orthorhombic PtSi (space group Pnma), compare: elements
functional: DFT-LDA
volume in LDA: 14.65 Å³ per atom
formation energy in LDA: -0.741 eV per atom
expt.: volume 14.95 Å³/atom (diffraction), formation enthalpy -120 kJ/mol (298.15 K)

rhombohedral Nb3ZrC4 (space group R-3m), compare: mixture
functional: DFT-LDA
volume in LDA: 11.21 Å³ per atom
formation energy in LDA: -0.714 eV per atom

tetragonal Al3Cr (space group I4/mmm), compare: mixture
functional: DFT-LDA
volume in LDA: 13.67 Å³ per atom
formation energy in LDA: -0.121 eV per atom
largest moment on an atom in LDA: 1.46 μB
expt.: Al3Cr (phase not stated): formation enthalpy -12 kcal/mol (298 K)